Calculated properties

Ruddlesden–Popper Cs2PbI2Cl2 | HSEsol | V/N 42.7 Å^3/atom
VTcCl6 (P-1, no. 2) | r²SCAN+U | V/N 23.9 Å^3/atom
beta-dipotassium ditelluride (P63/mmc, no. 194) | r²SCAN+rVV10 | V/N 40.6 Å^3/atom; vs measured: volume 42.70 Å³/atom (diffraction)
Pb2CuTeO6 (I4/m, no. 87) | r²SCAN+rVV10 | V/N 12.8 Å^3/atom
LuNi4P2 (P42/mnm, no. 136) | r²SCAN | V/N 12.4 Å^3/atom
Ti2Be4B2C3 (R-3m, no. 166) | r²SCAN+rVV10 | V/N 7.9 Å^3/atom
CaLa2Au4Sn3 (P3m1, no. 156) | r²SCAN | V/N 25.7 Å^3/atom
GdSb2O4Br (P21/c, no. 14) | r²SCAN+rVV10 | V/N 17.4 Å^3/atom
Rb2ReO4 (C2/m, no. 12) | r²SCAN | V/N 20.4 Å^3/atom
Cs3MoO3 (R-3) | r²SCAN | V/N 25.9 Å^3/atom
Zr2Cu (Fddd, no. 70) | r²SCAN | V/N 19.1 Å^3/atom; vs measured: Zr2Cu (I4/mmm): volume 19.33 Å³/atom (diffraction)
NaCoPt2O6 (P63/mcm) | r²SCAN | V/N 13.3 Å^3/atom
Ta2NbN (C2221, no. 20) | r²SCAN | V/N 14.8 Å^3/atom
K2CuSb (Cmcm, no. 63) | GGA-PBE | V/N 33.4 Å^3/atom
VTcBr6 (P-31m, no. 162) | r²SCAN+U+rVV10 | V/N 28.1 Å^3/atom
perovskite InCrO3 | r²SCAN+U | V/N 10.5 Å^3/atom
Ta5Nb6Re3Os4 (Cmmm, no. 65) | r²SCAN | V/N 16.4 Å^3/atom
Re3Ga2B2 (Cmmm, no. 65), no spin | GGA-PBE | V/N 12.0 Å^3/atom
Ti2N (dititanium nitride) (Pnma, no. 62) | r²SCAN | V/N 12.3 Å^3/atom; vs measured: Ti2N (I41/amd): volume 12.58 Å³/atom (diffraction)
ordered Cs1.5Na0.5Pb4O9 (P2/m, no. 10) | r²SCAN+rVV10 | V/N 19.5 Å^3/atom
IrO3 (iridium(VI) oxide) (R-3c, no. 167) | r²SCAN+rVV10 | V/N 10.5 Å^3/atom
Li6Si2O7 (hexalithium disilicate) (P-421m, no. 113) | r²SCAN+rVV10 | V/N 9.4 Å^3/atom; vs measured: volume 9.68 Å³/atom (diffraction)
SrEuMgWO6 (F-43m) | r²SCAN | V/N 12.3 Å^3/atom
chalcopyrite Ga0.5Al0.5As | HSE | V/N 22.9 Å^3/atom